Calculated properties

With PBEsol, we obtain for O substituting for H in SrCaH4 (space group P4/mmm) (6.25% O) a unit-cell parameter a of 3.942 Å, a length of lattice vector c of 5.605 Å, an average nearest-neighbor distance at the 10-coordinate dopant site of 2.658 Å and a ΔV$_{atom}$/V$_{atom}$ of -0.045 %.

Calculations on the point defect $\mathrm{Ga_{i}}$ (q = 0) in Ti$_{2}$GaAs$_{3}$ (space group P$\bar{6}$m2) (cell size N$_{atoms}$ = 24) with PBEsol (remark: doubtful: the cells may differ in a second way, such as a distortion that only some of them made, so their differences needn't come from the stated change) yield a DOS near E$_{F}$ (about ±0.4 eV) of 0.483 states/eV per atom.

Calculations on CdHgS$_{2}$ (space group R3m) with LAK (remark: doubtful: it includes the strain energy of another functional's geometry) yield a formation energy of -0.48 eV atom⁻¹.

Calculations on TlPbI$_{3}$(110) (space group Cmcm) (17.5 Å thin film) with HSE03 yield an electron affinity χ of 3.52 eV.

With PBEsol, we obtain for the (110) surface of YCu (space group Pm-3m) (14.5 Å film) a surface formation energy of 1.20 J m⁻².

Calculations on the point defect $\mathrm{As_{Si}}$ (next to 4 Si) in GeSi$_{2}$ (space group P3m1) (1-in-16 replacement) with r²SCAN yield a substitutional energy of 0.55 eV.

With r²SCAN, we obtain for the point defect $\mathrm{V_{Sb}}$ (q = 0) in hexagonal Na$_{3}$Sb (cell size N$_{atoms}$ = 24) a mean outward displacement of first-shell atoms from the defect site of 0.074 Å and a maximum host-atom displacement Δr$_{max}$ of 0.471 Å.

Calculations on the point defect $\mathrm{Zn_{Ge}}$ (q = 0) in ZnGeN$_{2}$ (space group P3m1) (cell size N$_{atoms}$ = 36) with r²SCAN yield a net magnetic moment of the simulation cell (spin only) of 0.000 Bohr magnetons and a maximum site-projected spin moment of 0.000 Bohr magnetons.

Calculations on PbCdHgSn$_{2}$S$_{5}$ (space group I4mm) with r2SCAN+rVV10 yield a DOS near E$_{F}$ (about ±0.4 eV) of 0.159 states/eV per atom.

With PBEsol, we obtain for ThCr2Si2-type LaCo2P2 (space group I4/mmm) a unit-cell parameter a of 3.671 Å and a length of lattice vector c of 11.40 Å. Measurements on it find a = 3.815, c = 11.04 Å.

With PBEsol, we obtain for the point defect $\mathrm{V_{Ga}}$ (q = 0) (site 1 of 3) in GaAlN$_{2}$ (space group Cm) (cell size N$_{atoms}$ = 24) a mean outward displacement of first-shell atoms from the defect site of 0.172 Å and a maximum host-atom displacement Δr$_{max}$ of 0.209 Å.

With PBE+D3(BJ), we obtain for N substituting for C in Si3C2Ge (space group Imm2) (25% N) a DOS near E$_{F}$ (about ±0.4 eV) of 0.154 states/eV per atom.

With rev-vdW-DF2, we obtain for the point defect $\mathrm{Nb_{Pb}}$ in TiPbS$_{2}$Se$_{2}$ (space group P3m1) (1-in-4 replacement) a substitutional energy of -3.41 eV.

Calculations on TiIrO$_{4}$(010) (space group Cmmm) (13.0 Å thin film) with LDA yield a DOS near E$_{F}$ (about ±0.2 eV) of 0.487 states/eV per atom.

Calculations on Al$_{2}$NP(11$\bar{2}$0) (space group R3m) (3.4 Å thin film) with PBEsol yield a ⟨d$_{NN}$⟩ of 1.927 Å, a distance between the top and bottom atomic planes of the slab of 2.659 Å and a shortest nearest-neighbor distance of 1.801 Å.

Calculations on the (11-20) surface of Al2BAs3 (space group P3m1) (3.8 Å film) with HSE06 yield a calculated E$_{gap}$ of 2.31 eV.